Simulation summary

Within r²SCAN+rVV10, Li3Zn in I4/mmm is found to have a calculated band gap of 0.00 eV.
indium orthovanadate-I was studied in DD-r²SCANH with spin-orbit coupling, where its calculated band gap equals 5.69 eV.
Cu2MgIn2S5 in C2221 was studied in vdW-DF-cx, where its calculated band gap equals 0.40 eV.
Y3Rh2Cu in P4/mmm was studied in r²SCAN, where its calculated band gap equals 0.00 eV.
Experiment gives ZnSc2Se4 (Fd-3m) a band gap of 1.35 eV (powder, diffuse reflectance). ZnSc2Se4 in Fd-3m was studied in TASK, where its calculated band gap equals 1.07 eV.
V2NiAs3 in C2/m was studied in r²SCAN, where its calculated band gap equals 0.00 eV.
Cr4SiSe8 in F-43m was studied in HSE06, where its calculated band gap equals 0.77 eV.
TlTiSbO6 in P312 was studied in HSE06, where its calculated band gap equals 3.07 eV.
Experiment gives BaMgF4 (Cmc21) an optical gap of 9.5 eV (absorption onset from transmission and excitation spectra). barium magnesium tetrafluoride (BaMgF4) in Cmc21 was studied in DD-r²SCANH with spin-orbit coupling, where its calculated band gap equals 12.59 eV.
Within HSE06, Co(SO4)F in P-1 is found to have a calculated band gap of 2.82 eV.
Within PBE0, TiVO4 in C2221 is found to have a calculated band gap of 3.00 eV.
PbSnTe2 in R-3m was studied in HSE06, where its calculated band gap equals 0.72 eV.